We ran r2SCAN on HfFeRhIn (P42/mmc) and found that its theoretical band gap is 0.00 eV. We ran v2-sregTM on Ca3FeRuO8 (R3m) and found that its net moment is 0.43 μB/atom. When Sr2SbI (R-3m) is calculated with PET-OMat-S (machine-learned potential), the lowest optical phonon at the zone centre (negative if imaginary) is 41.66 cm⁻¹. We ran HSE06 on SrPbH2O2ClBr (P3m1) and found that its theoretical smallest direct gap is 4.809 eV and its hole mass (harmonic mean over directions) is 1.764 m_e. We ran HSE06 on ScPb2NbO6 (Amm2) and found that its theoretical band gap is 3.85 eV. When ScPb2NbO6 (alloy, Pm-3m) is measured, the band gap is 3.2 eV (optical absorption edge). When L12 Fe3Pt (Pm-3m) is calculated with LDA, the density of states within about 0.2 eV of the Fermi level is 1.191 states/eV per atom, the mean Fermi velocity is 2.922 10⁵ m/s, the spin polarisation near the Fermi level is -33.71 % and the largest spin moment on one atom is 2.575 μB. Measurements on Fe3Pt (Pm-3m) find an ordered moment of 2.7 μB (for Fe). When Ca2CdZnO2S2 (P3m1) is calculated with HSE06, the theoretical smallest direct gap is 3.147 eV. We ran r2SCAN on Ti6NbAl5 (P2/m) (+4.5% shear strain between [100] and [010]) and found that its density of states within about 0.4 eV of the Fermi level is 0.776 states/eV per atom, its energy relative to the unstrained cell is 9.705 meV/atom and its shear stress is 4.214 GPa. When C4Cl3CoO4Si (R3) is calculated with rVV10 (remark: without LO-TO splitting), the top optical phonon is 2076 cm-1. We ran HSE06 on Rb2LaReN4 (I-4) (at 0.5 GPa) and found that its theoretical smallest direct gap is 2.957 eV. When HfPt6Ag (Amm2) is calculated with r2SCAN, the density of states within about 0.4 eV of the Fermi level is 0.753 states/eV per atom and the energy relative to the P4/mmm order is 10.22 meV/atom. We ran MEAM (force field) on FeCo7 (Fm-3m) (biaxially strained by +2% in the (001) plane, cell otherwise fixed) and found that its energy relative to the unstrained cell is 11.78 meV/atom and its mean in-plane stress, positive in tension is 8.035 GPa. When TaWMo4CuIr (Pmm2) ((010) in-plane biaxial strain of +2%) is calculated with PBEsol, the energy relative to the unstrained cell is 19.81 meV/atom and the mean in-plane stress, positive in tension is 10.19 GPa. We ran PBEsol+DMFT on TiMo4Al (C2/m) and found that its largest lasting moment of a d shell in the paramagnet is 0.094 μB, its largest instantaneous moment of a d shell is 1.751 μB and its mass enhancement of the quasiparticles is 1.110. We ran r2SCAN+rVV10 on W4SeTe7 (Pm) (+2.4% uniaxial strain along [100], other dimensions held) and found that its hole mass (harmonic mean over directions) is 1.143 m_e and its uniaxial stress, positive in tension is 3.190 GPa. When MgLi2SiTe4 (I-42m) is calculated with r2SCAN, the mean electron mass is 0.40 m_e. When Sn3SSe3Te2 (P3m1) is calculated with N12-SX, the theoretical band gap is 0.00 eV. We ran PBEsol+U+SOC on NaScRuH6 (F-43m) and found that its hole mass (harmonic mean over directions) is 4.808 m_e. When Hf4MnPd3 (P4/mmm) (cell parameters taken from Ti4MnPd3) is calculated with PBEsol, the density of states within about 0.2 eV of the Fermi level is 0.703 states/eV per atom, the Young's modulus (Hill average) is 194.7 GPa, the elastic constant C11 is 387.7 GPa, the elastic constant C12 is 205.3 GPa, the elastic constant C13 is 294.1 GPa and the elastic constant C33 is 377.8 GPa. We ran r2SCAN+rVV10 on Sc4PtCo2Ga (R-3m) and found that its volume is 16.9 Å³/atom. When NbAg2 (P6/mmm) (cell parameters taken from NbCu2) is calculated with PBEsol, the bulk modulus is 436 GPa. When Ba3ScCo2O9 (P-3m1) is calculated with HSE06 (remark: doubtful: the run may have ended in a false, metastable or unconverged electronic or spin state), the largest spin moment on one atom is 1.227 μB. When Cs3BiO4 (Imm2) is calculated with r2SCAN, the theoretical band gap is 2.51 eV. We ran r2SCAN on B2 ScP and found that its density is 3.577 g/cm³, its mean distance to the nearest neighbour is 2.839 Å, its lattice constant a is 3.279 Å and its mean distance from the P site to its 8 nearest neighbours is 2.839 Å. When ScP (Fm-3m) is measured, the density is 3.28 g/cm³ (X-ray). When Cu4S (P-421c) is calculated with HISS, the theoretical band gap is 0.00 eV. We ran r2SCAN on Ru6Al5Sn (Cmmm) and found that its energy of formation is -0.61 eV/atom. We ran optB88-vdW on CuSn (I4/mmm) and found that its density of states within about 0.2 eV of the Fermi level is 0.355 states/eV per atom and its mean Fermi velocity is 10.24 10⁵ m/s. When MoAu5 (P2/m) ((001) in-plane biaxial strain of -1.6%) is calculated with SevenNet-l3i5 (machine-learned potential), the energy relative to the unstrained cell is 1.276 meV/atom and the mean in-plane stress, positive in tension is -0.729 GPa. We ran HSE06 on Zr2NiGeSi (C2/m) ((001) in-plane biaxial strain of +2.4%) and found that its volume is 16.8 Å³/atom. When CdAl4SbAs3Se (Pm) ((100) in-plane biaxial strain of +2.25%) is calculated with HSE06, the volume is 25.9 Å³/atom. We ran r2SCAN on SrPd5Ge2 (Immm) (at 9 GPa) and found that its lattice constant a is 3.864 Å, its lattice constant b is 7.095 Å, its lattice constant c is 9.780 Å, its density is 9.477 g/cm³, its mean distance to the nearest neighbour is 2.499 Å and its shortest distance from Pd to its first shell of neighbours is 2.406 Å. We ran PET-MAD-S 1.6 (machine-learned potential) on Ba3GaAlSn2 (Imm2) and found that its lowest optical phonon at the zone centre (negative if imaginary) is 43.91 cm⁻¹.